Task: estimate the DFT (LDA) result for a (0001) film of LaAl3 (about 9 Å thick, with In for the outermost Al).
Answer: vacuum work function 3.89 eV

Task: estimate the DFT (LDA) result for the (1 1 0) surface plane of beta-Sn (space group No. 141) (8.4 Å film).
Answer: vacuum work function 4.68 eV
Experiment gives Sn (I41/amd) a work function of 4.4 eV (W0 in W = W0 + alpha T, extrapolated to 0 K, thermionic emission).

Q: What does BLYP give for the (1 1 0) surface plane of ScHfCo2 (space group No. 225) (8.9 Å film)?
A: The vacuum work function is 3.10 eV.

Task: estimate the DFT-r2SCAN result for the (10-10) surface plane of ZrTi2N3 (space group No. 164) (10.6 Å film).
Answer: vacuum work function 4.02 eV

Task: estimate the r²SCAN+rVV10 result for the (11-20) surface of HfNbCN (space group R3m) (7.9 Å film).
Answer: vacuum work function 3.39 eV

Q: What does PBE+D3(BJ) give for a two-dimensional (2D) nanosheet of NbSe2 (space group No. 194) (3 layers)?
A: The vacuum work function is 5.58 eV.
Measurements on NbSe2 (P63/mmc) find a work function of 5.9 eV.

Task: estimate the DFT-PBE result for a two-dimensional (2D) nanosheet of Sn3H (with Cl for the outermost H).
Answer: vacuum work function 6.11 eV

Q: What does DFT-PBEsol give for the (11-20) surface of LaYAl6 (space group P-6m2) (16.1 Å film)?
A: The vacuum work function is 3.69 eV.

Q: What does DFT-PBEsol give for the (11-20) surface plane of LiMoC2 (space group No. 166) (7.7 Å film)?
A: The vacuum work function is 4.79 eV.

Task: estimate the DFT-PBE result for the (100) surface of orthorhombic NiGe (space group Pnma) (10.5 Å film).
Answer: vacuum work function 4.59 eV

Q: What does DFT-PBE give for the (0 0 1) surface plane of rutile VO2 (space group No. 136) (5.7 Å film)?
A: The vacuum work function is 4.83 eV.
In the lab, VO2 (P21/c) shows a work function of 4.81 eV.

Task: estimate the DFT (LDA) result for a two-dimensional (2D) nanosheet of TaAsCl (space group No. 160) (2 layers) (remark: doubtful).
Answer: vacuum work function 5.23 eV